Computed values

1. bulk Janus 3R-MoSSe, sheet, 1 layer: DFT-LDA (remark: doubtful) E<sub>vac</sub> − E<sub>VBM</sub> 6.19 eV
2. ordered GeS<sub>0.5</sub>Se<sub>0.5</sub> (P2<sub>1</sub>/m), sheet, 1 layer: GGA-PBE E<sub>vac</sub> − E<sub>VBM</sub> 4.60 eV; vs expt.: GeS0.5Se0.5 (alloy, Pnma): ionisation energy = 5.6 eV (XPS)
3. B<sub>2</sub>CSe, sheet: revPBE (remark: doubtful) E<sub>vac</sub> − E<sub>VBM</sub> 3.24 eV
4. ZnNaSb (P4/nmm), (100) slab, 11.0 Å film: RPBE E<sub>vac</sub> − E<sub>VBM</sub> 3.22 eV
5. AgCaAs (P6<sub>3</sub>/mmc), (11-20) slab, 11.1 Å film: TPSS E<sub>vac</sub> − E<sub>VBM</sub> 4.01 eV
6. SnO<sub>2</sub> (P3<sub>2</sub>21), (0001) slab, 10.6 Å film: GGA-PBEsol E<sub>vac</sub> − E<sub>VBM</sub> 7.50 eV; vs expt.: SnO2 (P42/mnm): ionisation energy = 8.6 eV
7. GaPN2O (Cm), (010) surface, 13.2 Å film: GGA-PBEsol E<sub>vac</sub> − E<sub>VBM</sub> 7.23 eV
8. ordered MgSn<sub>0.5</sub>Si<sub>0.5</sub>N<sub>2</sub> (I-4), (100) slab, 9.4 Å film: HSE06 hybrid DFT E<sub>vac</sub> − E<sub>VBM</sub> 5.65 eV
9. SnSb<sub>2</sub>Te<sub>4</sub> (R-3m), sheet, 1 layer: HSE06 hybrid DFT E<sub>vac</sub> − E<sub>VBM</sub> 5.04 eV
10. ordered InTe<sub>0.5</sub>Se<sub>0.5</sub> (Cm), sheet, 1 layer: PBE+D3(BJ) (remark: doubtful) E<sub>vac</sub> − E<sub>VBM</sub> 5.62 eV
11. In<sub>3</sub>NAs<sub>2</sub> (I-4m2), (100) slab, 4.1 Å film: GGA-PBEsol E<sub>vac</sub> − E<sub>VBM</sub> 4.65 eV
12. Al<sub>3</sub>PAs<sub>2</sub> (I-4m2), (100) slab, 6.0 Å film: GGA-PBE E<sub>vac</sub> − E<sub>VBM</sub> 5.42 eV
13. InAlO<sub>3</sub> (P6<sub>3</sub>/mmc), (10-10) slab, 11.3 Å film: optB88-vdW E<sub>vac</sub> − E<sub>VBM</sub> 5.91 eV
14. Al3Sb2P (I-4m2), (100) surface, 10.6 Å film: r2SCAN meta-GGA E<sub>vac</sub> − E<sub>VBM</sub> 5.05 eV
15. Hg<sub>2</sub>CdTe<sub>3</sub>, (010) film, about 14 Å thick ({110} on the underlying cubic axes): RPBE E<sub>vac</sub> − E<sub>VBM</sub> 4.92 eV
16. beta-Ga2O3 (C2/m), (100) surface, 17.9 Å film: GGA-PBEsol E<sub>vac</sub> − E<sub>VBM</sub> 7.07 eV